Simulation summary

Q: What does DFT-PBEsol give for ZrSn3S8 [R-3m, rhombohedral] (remark: doubtful)?
A: The average high-frequency dielectric constant is 8.832 and the long-wavelength index of refraction (isotropic average) is 2.972.

Task: estimate the PBE+D3(BJ) result for Sn2SeS3 [P-3m1].
Answer: average high-frequency dielectric constant 9.059 and long-wavelength index of refraction (isotropic average) 3.010

Task: estimate the PBE+D3(BJ) result for Al2AsP [P-4m2, tetragonal] (remark: doubtful).
Answer: average high-frequency dielectric constant 8.741 and long-wavelength index of refraction (isotropic average) 2.957

Q: What does DFT-PBE give for Ga2TeS2 [P1, triclinic] (remark: doubtful)?
A: The average high-frequency dielectric constant is 7.388 and the long-wavelength index of refraction (isotropic average) is 2.718.

Task: estimate the DFT-PBEsol result for TiNiSi [F-43m, cubic] (remark: doubtful).
Answer: average high-frequency dielectric constant 21.30 and long-wavelength index of refraction (isotropic average) 4.615

Task: estimate the DFT (r2SCAN) result for B1 lithium hydride.
Answer: average high-frequency dielectric constant 3.895
When LiH (Fm-3m) is measured, the electronic permittivity is 3.61.

Q: What does DFT-PBEsol give for ilmenite cadmium metastannate (remark: doubtful)?
A: The average high-frequency dielectric constant is 4.972 and the long-wavelength index of refraction (isotropic average) is 2.230.

Task: estimate the DFT-PBE result for Sn2ZrTiO6 [P4mm, tetragonal].
Answer: average high-frequency dielectric constant 6.254 and long-wavelength index of refraction (isotropic average) 2.501

Q: What does DFT-PBEsol give for NaBaPbReO6 [F-43m, cubic]?
A: The average high-frequency dielectric constant is 5.925, the long-wavelength index of refraction (isotropic average) is 2.434 and the n_e − n_o is 0.000.

Task: estimate the DFT (r2SCAN) result for rock-salt lithium chloride.
Answer: average high-frequency dielectric constant 2.830, long-wavelength index of refraction (isotropic average) 1.682 and n_e − n_o 0.000
Measurements on it find an electronic permittivity of 2.68 and a refractive index of 1.662 (at 589.3 nm, immersion method).

Task: estimate the DFT-PBEsol result for Mg2AsI [R3m, rhombohedral] (remark: doubtful).
Answer: average high-frequency dielectric constant 6.376

Task: estimate the DFT-PBEsol result for α-lithium metagallate.
Answer: average high-frequency dielectric constant 3.734, long-wavelength index of refraction (isotropic average) 1.932 and n_e − n_o -0.157
Experiment gives LiGaO2 (Pna21) an electronic permittivity of 3.017 (along c, ellipsometry) and a refractive index of 1.7343 (single crystal, at 600 nm, least principal value).

Task: estimate the DFT-PBEsol result for cubic rubidium hexafluorogermanate.
Answer: average high-frequency dielectric constant 1.961, long-wavelength index of refraction (isotropic average) 1.400 and n_e − n_o 0.000
In experiments on Rb2GeF6 (phase not stated), the refractive index is 1.3898 (at 589 nm, least principal value).

Q: What does DFT-PBEsol give for Zn3SiGe2N6 [C2/m, monoclinic] (remark: doubtful)?
A: The average high-frequency dielectric constant is 7.957 and the long-wavelength index of refraction (isotropic average) is 2.821.

Task: estimate the DFT-PBEsol result for KRbAgAlF6 [F-43m, cubic].
Answer: average high-frequency dielectric constant 2.317, long-wavelength index of refraction (isotropic average) 1.522 and n_e − n_o 0.000

Q: What does DFT-PBEsol give for wurtzite cadmium(II) telluride [P63mc, hexagonal] (remark: doubtful)?
A: The average high-frequency dielectric constant is 9.001 and the long-wavelength index of refraction (isotropic average) is 3.000.
Experimentally, CdTe (F-43m) has an electronic permittivity of 7.2 (optical dielectric constant). Experimentally, CdTe (zincblende, F-43m) has a refractive index of 2.6 (infrared).

Q: What does r²SCAN+D3(BJ) give for InAlN2 [P3m1, trigonal]?
A: The average high-frequency dielectric constant is 5.576 and the long-wavelength index of refraction (isotropic average) is 2.361.

Q: What does DFT-PBEsol give for Cs2Mg2Br3I3 [P-6m2]?
A: The average high-frequency dielectric constant is 3.458, the long-wavelength index of refraction (isotropic average) is 1.860 and the n_e − n_o is 0.000.

Q: What does DFT-PBEsol give for AlB3N4 [Amm2, orthorhombic]?
A: The average high-frequency dielectric constant is 4.754 and the long-wavelength index of refraction (isotropic average) is 2.180.

Q: What does DFT-PBEsol give for rock-salt KCl [Fm-3m]?
A: The average high-frequency dielectric constant is 2.317, the long-wavelength index of refraction (isotropic average) is 1.522 and the n_e − n_o is 0.000.
In the lab, it shows an electronic permittivity of 2.23 and a refractive index of 1.4567 (sylvite, at 10018.4 nm, in air).

Q: What does DFT-PBE give for In2AlGaO6 [R3]?
A: The average high-frequency dielectric constant is 4.509 and the long-wavelength index of refraction (isotropic average) is 2.123.

Task: estimate the DFT-PBEsol result for Li9Bi2Sb [Immm, orthorhombic] (remark: doubtful).
Answer: average high-frequency dielectric constant 11.58 and long-wavelength index of refraction (isotropic average) 3.403

Q: What does DFT-PBEsol give for HfSnO4 [P21212, orthorhombic]?
A: The average high-frequency dielectric constant is 4.684 and the long-wavelength index of refraction (isotropic average) is 2.164.

Q: What does DFT-PBEsol give for Au3AsS3 [R3c]?
A: The average high-frequency dielectric constant is 12.01 and the long-wavelength index of refraction (isotropic average) is 3.465.